Computed values

revPBE run on Cs2RbSn3Br9 [P-3m1, #164] finished: effective mass of electrons = 0.14 m_e
DFT (PBEsol) run on GeTi3O8 [C2/m, #12] finished: calculated widest gap in the density of states around E_F = 1.414 eV, calculated energy of the lowest unoccupied state relative to the highest occupied state = 1.414 eV
DFT (PBEsol) run on CaMgGe2Si2 [R3m, #160] finished: lowest ω_opt(Γ) (< 0 if imaginary) = 88.05 cm⁻¹
DFT (PBE) run on BaSrNF [R3m, #160] (remark: doubtful) finished: lowest ω_opt(Γ) (< 0 if imaginary) = 76.25 cm⁻¹
DFT (PBE) run on ordered Sc0.5In0.5N [R-3m, #166], neutral V_In defect, under +2% of biaxial strain in the (0001) plane ({111} on the underlying cubic axes), 28-atom cell (remark: doubtful: the moment doesn't fit the electron count, so bands are partly filled on this k-mesh) finished: total spin magnetic moment of the cell = 1.301 μ_B, maximum atom-resolved spin moment = 0.160 μ_B
PET-MAD-S 1.6 (machine-learned potential) run on (11-20)-oriented InAl2P2As surface [P3m1, #156], 8.0 Å film finished: E_surf = 0.81 J/m²
EAM (force field) run on (001)-oriented Au surface [Fm-3m, #225], 12.4 Å film finished: E_surf = 0.62 J/m² [observed: Au (Fm-3m): mean surface energy 1.41 J/m² (at melting point, in vacuum, zero creep)]
DFT (PBEsol) run on (100)-oriented HfTiMo2Si4 surface [C2/m, #12], 6.3 Å film finished: vacuum work function = 4.05 eV
DFT (PBEsol) run on ZnIn2Se4 [I-4] finished: a-axis lattice constant = 5.669 Å, cell length c = 11.48 Å [observed: a = 5.71 Å]
vdW-DF-C09 run on ordered Sn0.25Si0.75O2 [Cmmm, #65], neutral V_O defect (next to 1 O, 2 Si and 1 Sn), 24-atom cell, from the pure elements finished: defect formation enthalpy ΔH_f = 3.76 eV
DFT (PBE) run on trirutile Fe2TeO6, neutral F_i defect, 36-atom cell (remark: not the ground state) finished: greatest distance moved by any host atom = 0.696 Å
DFT (PBE) run on ordered TaAs0.5P0.5 [Imm2, #44], neutral V_Ta defect (next to 4 As and 2 P), 36-atom cell, from the pure elements (remark: doubtful: it includes the strain energy of another functional's geometry) finished: defect formation enthalpy ΔH_f = 3.27 eV
DFT (PBEsol) run on GaBP2 [P3m1, #156], neutral P_Ga defect, 36-atom cell finished: mean outward NN displacement Δr around the defect = 0.034 Å, greatest distance moved by any host atom = 0.178 Å
DFT (PBEsol) run on MgHg2Te3 [I-4m2], (100) surface, 9.2 Å film finished: valence band maximum below the vacuum level = 5.20 eV
DFT (PBEsol) run on MnGe [P213], (001) surface, 9.4 Å film finished: vacuum work function = 4.44 eV
DFT (r2SCAN) run on TiTaSi4 [P-1, #2], Ge_Si defect (next to 4 Si, 3 Ta and 1 Ti), 1 in 24 finished: mean density of states in a window of roughly ±0.4 eV centred on E_F = 0.388 states/eV per atom
DFT (PBE) run on InGa5N6 [Cm, #8] finished: calculated E_g = 1.09 eV
DFT (PBE) run on sinoite (Si2N2O), (010) facet, 11.1 Å film finished: average nearest-neighbor distance = 1.660 Å, extent of the slab's atomic coordinates along the surface normal = 9.774 Å, shortest nearest-neighbor distance = 1.613 Å
PBE+D3(BJ) run on In3GaSe3S [P3m1], Hg substituting for Ga, under -1.6% of biaxial strain in the (0001) plane (on the ordered crystal's own axes), 1 in 4 (remark: doubtful) finished: energy of substitution = 1.24 eV
DFT (PBE) run on Si2CGe [P3m1], (11-20) surface, 3.5 Å film finished: average nearest-neighbor distance = 1.938 Å, extent of the slab's atomic coordinates along the surface normal = 2.892 Å, shortest nearest-neighbor distance = 1.782 Å
RPBE run on Hf3Ge2 [P4/mbm] finished: mean density of states in a window of roughly ±0.4 eV centred on E_F = 0.631 states/eV per atom
rev-vdW-DF2 run on 2H-SiC [P63mc], (10-10) surface, 13.3 Å film, hydrogen-capped finished: valence band maximum below the vacuum level = 5.12 eV
PET-OMAD-S (machine-learned potential) run on ordered W0.5Mo0.5N [Pmm2, #25], neutral H_i defect, 32-atom cell, from the pure elements finished: defect formation enthalpy ΔH_f = 1.24 eV
DFT (PBEsol) run on (001)-oriented C54 TiSi2 surface, 4.3 Å film finished: vacuum work function = 4.00 eV [observed: TiSi2 (Fddd): work function 4.53 eV (photoemission in ultrahigh vacuum)]